[GW (G0W0@LDA)] LiBeP in P4/nmm, no. 129, (001) in-plane biaxial strain of +0.5%: calculated minimum vertical band gap = 2.462 eV
[HSE06@PBE] SnSi2Ge3 in Cc, -1.5% biaxial strain in the (001) plane: calculated minimum vertical band gap = 1.375 eV
[GW (G0W0@PBE)] CuAu-ordered Ga0.5Al0.5N, P = 12 GPa: calculated minimum vertical band gap = 4.800 eV
[hybrid DFT (HSE06)] cubic potassium niobate, (001) in-plane biaxial strain of +2.25%: calculated minimum vertical band gap = 3.206 eV
[HSE06@PBE] RbCs4Cl3Br2 in P4/mmm, no. 123: calculated minimum vertical band gap = 5.532 eV
[HSE06@PBE] orthorhombic perovskite sodium tantalate in Pnma, no. 62: calculated minimum vertical band gap = 4.512 eV; vs lab value: band gap 3.96 eV (perovskite)
[DFT (PBE)] SiO2 in Fd-3m: calculated minimum vertical band gap = 5.377 eV; vs lab value: SiO2 (P42/mnm): optical gap 8.75 eV (single crystal, 290 K, optical absorption threshold)
[HSE06@PBE] cubic yttria in Ia-3, no. 206, (001) in-plane biaxial strain of -2%: calculated minimum vertical band gap = 5.849 eV; vs lab value: unstrained Y2O3 (Ia-3): band gap 5.6 eV (approximate value)
[HSE06@PBE] zinc-blende AlAs in F-43m, -3% biaxial strain in the (001) plane, other dimensions held: calculated minimum vertical band gap = 3.010 eV; vs lab value: unstrained AlAs (zincblende, F-43m): smallest direct gap 3.03 eV (300 K, excitonic gap, high impurity content, photoluminescence)
[PBE+D3] Ga4Al3As7 in Cm, no. 8, (100) in-plane biaxial strain of -2.4%: calculated minimum vertical band gap = 1.463 eV
[HSE06@PBE] calcium fluoride (CaF2) in Fm-3m, no. 225, (111) in-plane biaxial strain of -1%: calculated minimum vertical band gap = 10.19 eV; vs lab value: unstrained CaF2 (fluorite, Fm-3m): smallest direct gap 11.7 eV (single crystal, Γ15-Γ1 interband transition, above exciton peak, reflection spectra)
[SCAN] ordered Sn0.25Si0.75 in R3m, no. 160, +3% axial strain along [0001] at fixed cross-section: calculated minimum vertical band gap = 0.714 eV
[hybrid DFT (HSE06)] titanium disulfide (TiS2), two-dimensional (2D) nanosheet: calculated minimum vertical band gap = 1.044 eV
[B3PW91] ordered W0.5Mo0.5Se2 in P-6m2, no. 187, (0001) in-plane biaxial strain of +2.25%: calculated minimum vertical band gap = 2.065 eV; vs lab value: unstrained W0.5Mo0.5Se2 (alloy, P63/mmc): smallest direct gap 1.56 eV (optical absorption at room temperature)
[DFT (PBE)] CaSnHf2O6 in P4/mmm, no. 123, lattice parameters set to PbSnHf2O6 values: calculated minimum vertical band gap = 2.803 eV
[HSE06@PBE] Cd4Mg3ZnTe8 in I-4m2, no. 119, P = 0.5 GPa: calculated minimum vertical band gap = 2.067 eV
[HSE06@PBE] SrAl2HfO6 in Imm2, no. 44, uniaxial [100] strain of -4.5%: calculated minimum vertical band gap = 6.005 eV
[DFT (LDA)] Sc3GaAl2N6 in Amm2, -1.2% biaxial strain in the (100) plane: calculated minimum vertical band gap = 1.847 eV
[PBE0@PBE] ordered Cd0.5Zn0.5Se in P3m1, no. 156, P = 6 GPa: calculated minimum vertical band gap = 2.584 eV; vs lab value: Cd0.5Zn0.5Se (alloy, F-43m) at ambient pressure: band gap 2.1 eV (experimental value quoted from Adachi's 2009 compilation)
[DFT (PBEsol)] Ca2SiN2Cl2 in C2/m, no. 12, P = 2 GPa: calculated minimum vertical band gap = 3.208 eV
[HSE06@PBE] chalcopyrite magnesium silicon phosphide, (001) in-plane biaxial strain of -1.5%: calculated minimum vertical band gap = 2.182 eV; vs lab value: unstrained MgSiP2 (chalcopyrite, I-42d): band gap 2.34 eV (UV-vis-NIR transmittance)
[PW91] rock-salt barium sulfide, uniaxial [001] strain of +2%: calculated minimum vertical band gap = 2.260 eV; vs lab value: unstrained BaS (NaCl structure, Fm-3m): smallest direct gap 3.94 eV (2 K, at X)
[DFT (LDA)] TaInPCl, sheet, +3% biaxial strain in its plane (remark: doubtful: the gap is so narrow that the bands may be crossed or inverted): calculated minimum vertical band gap = 0.505 eV
[DFT (PBE)] titanium dioxide (TiO2) in P42/nmc, no. 137: calculated minimum vertical band gap = 2.548 eV; vs lab value: TiO2 (anatase, I41/amd): smallest direct gap 3.98 eV (experiment quoted from earlier work)
[r²SCAN+D3(BJ)] Cd4Se2STe in Pmm2, no. 25: calculated minimum vertical band gap = 0.828 eV
[GFN1-xTB (tight binding)] ordered MoS0.5Se1.5 in P-6m2, no. 187, (0001) in-plane biaxial strain of +0.75% (remark: doubtful: it relaxed to a cell whose proportions differ from the given one's by over 8%): calculated minimum vertical band gap = 0.333 eV
[revPBE] Cs2S in P63/mmc: calculated minimum vertical band gap = 2.552 eV
[PBEsol0] CaCl2-type calcium bromide: calculated minimum vertical band gap = 6.587 eV
[PBE0] Cu2InGaO4 in P-3m1, no. 164: calculated minimum vertical band gap = 3.505 eV
[TASK] zirconium oxysulfide (ZrOS) in F-43m, no. 216: calculated minimum vertical band gap = 2.515 eV
[DFT (PBE)] ordered Ge0.75Si0.25O2 in Cmmm, no. 65, +1.5% biaxial strain parallel to (100), zero out-of-plane strain: calculated minimum vertical band gap = 1.459 eV
[HSE06@PBE] alpha-lithium aluminum oxide in R-3m, no. 166: calculated minimum vertical band gap = 8.418 eV